Calculated properties

PBEsol predicts that rhombohedral NaLi2BiI6 [R3] ((0001)-plane biaxial strain: +3%, cell clamped out of plane) has a minimum optical phonon frequency ω_min at the Γ point (imaginary modes negative) of 35.03 cm-1, a mean high-frequency relative permittivity of 4.946, a direction-averaged n(0) of 2.224 and a birefringence (n_e − n_o) of -0.021.

HISS predicts that rock-salt InAs [Fm-3m] (+2% biaxial strain in the (001) plane) has a near-Fermi-level density of states (DOS, window half-width ≈ 0.2 eV) of 0.477 states/eV per atom, an avg. Fermi velocity v_F of 8.703 10⁵ m/s, a strain energy per atom of 8.769 meV per atom and an average of the two in-plane principal stresses (tension taken as positive) of 3.122 GPa.

HSE06 gives cubic Ba4Zr3PbO12 [Im-3m] (remark: doubtful: two programs disagree under PBEsol) a minimum optical phonon frequency ω_min at the Γ point (imaginary modes negative) of 49.44 cm-1.

In the lab, unstrained V2B3 (Cmcm) shows a volume of 8.41 Å³/atom (diffraction). MACE-MPA-0 (machine-learned potential) gives orthorhombic V2B3 [Cmcm] (ε_biax = +2% in the (001) plane) an average volume per atom of 8.6 Å^3/atom.

SevenNet-0+D3(BJ) (machine-learned potential) predicts that double perovskite strontium aluminum tantalate has an average volume per atom of 11.9 Å^3/atom.

PBEsol predicts that monoclinic strontium peroxide [C2/c] (at 2.5 GPa) has a minimum optical phonon frequency ω_min at the Γ point (imaginary modes negative) of 110.5 cm-1, a mean phonon thermal conductivity κ_ph at a temperature of 300 K of 4.185 W/m-K and a mean phonon thermal conductivity κ_ph at 300 K, excluding phonon-isotope scattering of 4.192 W/m-K.

r2SCAN predicts that AgTl2TaO4 [Cm] (remark: doubtful) has a directional harmonic mean hole mass ⟨1/m_h*⟩⁻¹ of 1.522 mₑ.

PBEsol gives monoclinic NaHgI3 [C2/m] an average volume per atom of 39.2 Å^3/atom.

PBEsol predicts that C16 Zr2Ni (uniaxially strained by +2.25% along [110], zero transverse strain) has a near-Fermi-level density of states (DOS, window half-width ≈ 0.2 eV) of 1.074 states/eV per atom, a strain energy per atom of 4.524 meV per atom and a σ (uniaxial, tension positive) of 3.510 GPa.

MVS gives rhombohedral MnHfF6 [R-3] a max. atomic spin moment m_s of 4.649 μ_B.

r²SCAN+rVV10 predicts that monoclinic In4SnO8 [C2/m] has a calculated E_g of 1.88 eV.

PBEsol gives rhombohedral Sc6GaN7 [R-3] an ε_s of 55.3.